Calculated properties

orthorhombic PtCuPTe2 (No. 36) (+2% biaxial strain in the (100) plane) was studied in hybrid DFT (HSE06), where its calculated Eg equals 0.00 eV.
orthorhombic RhPtCuAl3 (No. 25) (on the lattice of NiPtCuAl3) was studied in DFT (PBEsol), where its calculated Eg equals 0.00 eV.
Within hybrid DFT (HSE06), monoclinic Sc6SnTe4S (No. 12) is found to have a calculated Eg of 0.00 eV.
In the lab, In0.75Ga0.25As (alloy, F-43m) shows a band gap of 0.57 eV (12 K, band-to-band photoluminescence peak). famatinite-type In3GaAs4 was studied in CAM-B3LYP, where its calculated Eg equals 2.56 eV.